{"formula": "Mn2AuInTe2O12", "sg": "P-1, #2", "xc": "r2SCAN+U", "average volume per atom [A^3/atom]": 13}
{"formula": "CsGdO2", "sg": "P63/mmc", "xc": "r2SCANh", "average volume per atom [A^3/atom]": 19}
{"formula": "Sc4TiGe3", "sg": "P-31m", "xc": "DFT-r2SCAN", "average volume per atom [A^3/atom]": 19}
{"formula": "Cu3As", "sg": "Pm-3m, #221", "xc": "DFT-r2SCAN", "average volume per atom [A^3/atom]": 13, "experiment": "Cu3As (P-3c1): volume 13.48 Å³/atom (diffraction)"}
{"formula": "HfTi3Ge7TcF32", "sg": "Cm, #8", "xc": "r2SCAN+rVV10", "average volume per atom [A^3/atom]": 15}
{"formula": "Sr16BeCr7W8O48", "sg": "C2, #5", "xc": "r2SCAN+U", "average volume per atom [A^3/atom]": 12}
{"formula": "Ti2TaPbC2", "sg": "P63/mmc, #194", "xc": "DFT-r2SCAN", "average volume per atom [A^3/atom]": 14}
{"formula": "Rb2Ni9In8Ga3", "sg": "R-3m, #166", "xc": "r2SCAN+rVV10", "average volume per atom [A^3/atom]": 20}
{"formula": "Cs5Y6CuSe12", "sg": "P321, #150", "xc": "r2SCAN+rVV10", "average volume per atom [A^3/atom]": 32}
{"formula": "chalcopyrite MgSiAs2", "xc": "DFT-r2SCAN", "average volume per atom [A^3/atom]": 23}
{"formula": "YCoO3", "sg": "Pnma, #62", "xc": "r2SCAN+U", "average volume per atom [A^3/atom]": 10}
{"formula": "GdAg16In14GaSe16S16", "sg": "P1, #1", "xc": "r2SCAN+rVV10", "average volume per atom [A^3/atom]": 26}
{"formula": "TiTaFe4Al2", "sg": "P4/mmm, #123", "xc": "DFT-r2SCAN", "average volume per atom [A^3/atom]": 12}
{"formula": "In8Ga7MoF32", "sg": "P-1, #2", "xc": "DFT-r2SCAN", "average volume per atom [A^3/atom]": 15}
{"formula": "Ba2ZnN2", "sg": "I4/mmm", "xc": "DFT-r2SCAN", "average volume per atom [A^3/atom]": 22, "experiment": "volume 22.51 Å³/atom (diffraction)"}
{"formula": "VF3", "sg": "R-3c", "xc": "r2SCAN+U", "average volume per atom [A^3/atom]": 13, "experiment": "volume 12.95 Å³/atom (diffraction)"}